Ti2CdPb (I4/mmm)
functional: DFT (PBE)
cell length a: 8.633 Å
unit-cell edge length c: 8.509 Å

NaZnAs (P4/nmm, no. 129)
functional: r2SCAN meta-GGA
cell length a: 4.145 Å
unit-cell edge length c: 7.044 Å
experiment: a = 4.176, c = 7.088 Å (C38)

β-Ga2O3 (C2/m)
functional: DFT (PBEsol)
cell length a: 12.28 Å
b: 3.050 Å
unit-cell edge length c: 5.814 Å
conventional unit-cell parameter β: 103.7 °
experiment: a = 12.2 Å (beta (monoclinic), 300 K, on the paper's own axes)

TaNbP2 (C2, no. 5)
functional: DFT (PBEsol)
cell length a: 4.689 Å
b: 11.28 Å
unit-cell edge length c: 3.310 Å
density ρ: 8.995 g cm⁻³
average nearest-neighbor distance: 2.513 Å
mean P–neighbor distance (6 nearest neighbors): 2.519 Å

RuPt (P-6m2, no. 187)
functional: r2SCAN meta-GGA
cell length a: 2.754 Å
unit-cell edge length c: 4.406 Å

BaZrO3 (Cmmm), under +0.8% of biaxial strain in the (110) plane
functional: DFT (PBE)
cell length a: 5.954 Å
b: 6.027 Å
unit-cell edge length c: 4.262 Å

IrRh2Sn (I4/mmm, no. 139)
functional: DFT (PBEsol)
cell length a: 3.964 Å
unit-cell edge length c: 7.647 Å

Ga2AlNAs2 (Pm, no. 6), Zn replacing Al (next to 4 As), 1 out of 4
functional: DFT (PBE)
cell length a: 6.523 Å
b: 3.708 Å
unit-cell edge length c: 9.258 Å
⟨dNN⟩ (dopant site, 4-fold coordination): 2.377 Å
relative change in mean atomic volume: -0.728 %

hcp Ru
functional: DFT (PBEsol)
cell length a: 2.691 Å
unit-cell edge length c: 4.241 Å
density ρ: 12.62 g cm⁻³
average nearest-neighbor distance: 2.629 Å
minimum distance between any two atoms: 2.629 Å
experiment: a = 2.706, c = 4.281 Å (single crystal, 293 K, X-ray diffraction), density 12.4 g/cm³ (hcp, 293 K)

SnSiO4 (Pc, no. 7), N replacing O (site 3 of 4), doped with 12.5% nitrogen
functional: r2SCAN meta-GGA
cell length a: 5.339 Å
b: 5.467 Å
unit-cell edge length c: 9.026 Å
average distance from the impurity site to its closest neighbour: 1.743 Å
relative change in mean atomic volume: 1.944 %

Ta4NbC5 (R-3m, no. 166), B replacing C (site 2 of 3), doped with 6.67% boron
functional: r2SCAN meta-GGA
cell length a: 3.164 Å
unit-cell edge length c: 38.85 Å
relative change in mean atomic volume: 0.541 %

Ga3AlO6 (R3, no. 146), Sn replacing Ga (site 1 of 3), 1 out of 12
functional: r2SCAN meta-GGA
cell length a: 4.987 Å
unit-cell edge length c: 13.40 Å
⟨dNN⟩ (dopant site, 6-fold coordination): 2.131 Å
relative change in mean atomic volume: 2.963 %